Comparing methods with experiment: band gap

### PdSe (P42/m)
| source | value | notes |
|---|---|---|
| HSE06 | 0.28 eV | calculated |
| LDA | 0.00 eV | calculated |
| PBEsol | 0.00 eV | calculated |
| lab | 0.2 eV | B34, polycrystal, thermal gap, n-type |

### beta-PbF2
| source | value | notes |
|---|---|---|
| mBJ | 5.88 eV | calculated |
| PBE | 4.42 eV | calculated |
| GW (G0W0 from PBEsol) | 6.28 eV | calculated |
| lab | 5.84 eV | 298 K, reflectance |
| lab | 5.0 eV | cubic |

### Ir2Ga9 (Pc)
| source | value | notes |
|---|---|---|
| r2SCAN | 0.00 eV | calculated |
| lab | 0 eV | distorted Co2Al9 type, a metal, no gap |

### IrI3 (C2/m)
| source | value | notes |
|---|---|---|
| LDA | 1.02 eV | calculated |
| HSE06 | 2.24 eV | calculated |
| r²SCAN+D4 | 1.46 eV | calculated |
| lab | 1.49 eV | powder, 295 K, diffuse reflectance |

### Sr2CaWO6 (P21/c)
| source | value | notes |
|---|---|---|
| PBEsol | 3.12 eV | calculated |
| r2SCAN | 3.59 eV | calculated |
| LDA | 3.16 eV | calculated |
| lab | 3.6 eV | powder, diffuse reflectance |
| lab | 3.51 eV | double perovskite, powder, optical gap quoted from earlier work |

### HfGeTe4 (Cmc21)
| source | value | notes |
|---|---|---|
| PBEsol | 0.17 eV | calculated |
| mBJ | 0.60 eV | calculated |
| PBE | 0.43 eV | calculated |
| lab | 0.6 eV | UV-vis-NIR absorption |

### BaSn(PO4)2 (C2/m)
| source | value | notes |
|---|---|---|
| PBEsol | 3.95 eV | calculated |
| HSE06 | 5.95 eV | calculated |
| LDA | 3.89 eV | calculated |
| lab | 3.65 eV | optical gap, UV absorption edge, UV-Vis absorption |

### Ba2Bi3 (Immm)
| source | value | notes |
|---|---|---|
| HSE06 | 0.00 eV | calculated |
| r2SCAN | 0.00 eV | calculated |
| PBE | 0.00 eV | calculated |
| lab | 0 eV | a metal, no gap |

### Ta2Se8I (I422)
| source | value | notes |
|---|---|---|
| HSE06 | 0.00 eV | calculated |
| PBEsol | 0.00 eV | calculated |
| r2SCAN | 0.00 eV | calculated |
| lab | 0.26 eV | full Peierls gap, below 263 K transition, resistivity vs temperature |
| lab | 0.25 eV | optical gap, charge density wave state, full gap 2Delta, optical conductivity |

### Na2MnGe2Se6 (I4/mcm)
| source | value | notes |
|---|---|---|
| LDA | 0.73 eV | calculated |
| PBE0 | 3.31 eV | calculated |
| PBEsol | 0.94 eV | calculated |
| lab | 1.93 eV | optical gap, an indirect gap, at an unstated temperature, by UV-vis-NIR spectroscopy |

### KH3Se2O6 (Pbcn)
| source | value | notes |
|---|---|---|
| PBEsol | 4.55 eV | calculated |
| LDA | 4.31 eV | calculated |
| HSE06 | 6.44 eV | calculated |
| lab | 4.88 eV | optical gap, single crystal, 293 K, optical absorption edge |
| lab | 4.9 eV | optical gap, single crystal, 298 K, approximate value, optical absorption edge |

### PbSeO4 (P21/c)
| source | value | notes |
|---|---|---|
| r2SCAN | 4.07 eV | calculated |
| HSE06 | 5.01 eV | calculated |
| PBEsol | 3.32 eV | calculated |
| lab | 4.3 eV | powder, diffuse reflectance |

### Ag3AuTe2 (I4132)
| source | value | notes |
|---|---|---|
| G0W0 with spin-orbit coupling | 0.37 eV | calculated |
| PBEsol | 0.00 eV | calculated |
| TASK | 0.57 eV | calculated |
| lab | 0.58 eV | cubic petzite, powder, 300 K, UV-Vis-NIR diffuse reflectance |

### fcc Co
| source | value | notes |
|---|---|---|
| LDA | 0.00 eV | calculated |
| r2SCAN | 0.00 eV | calculated |
| PBEsol | 0.00 eV | calculated |
| lab | 0 eV | A1, metallic, no gap |

### CrFeAs (P-62m)
| source | value | notes |
|---|---|---|
| PBE | 0.00 eV | calculated |
| r2SCAN | 0.00 eV | calculated |
| lab | 0 eV | metallic, no gap |

### Cs2MgSn3Se8 (P212121)
| source | value | notes |
|---|---|---|
| PBE | 1.34 eV | calculated |
| PBEsol | 1.15 eV | calculated |
| G0W0 from HSE06, on the r²SCAN+rVV10 structure | 2.87 eV | calculated |
| lab | 1.92 eV | orthorhombic |